Calculated properties

Compound; Symmetry; System; Method; Remark; Computed Eg [eV]; expt.
Cu₃Nb₂O₈; P-1; -; HSE06; not the ground state; 2.92; Cu3Nb2O8 (P-1): band gap = 2.5 eV (film, 145 nm, 295 K, UV-vis absorption edge)
LaCuTe; P4/nmm; -; HISS; -; 0.00; -
PbSnSSe; R3m; uniaxial [1-100] strain of +1.6%; vdW-DF2; -; 0.57; -
B11 TiAg; -; -; revTPSS; -; 0.00; -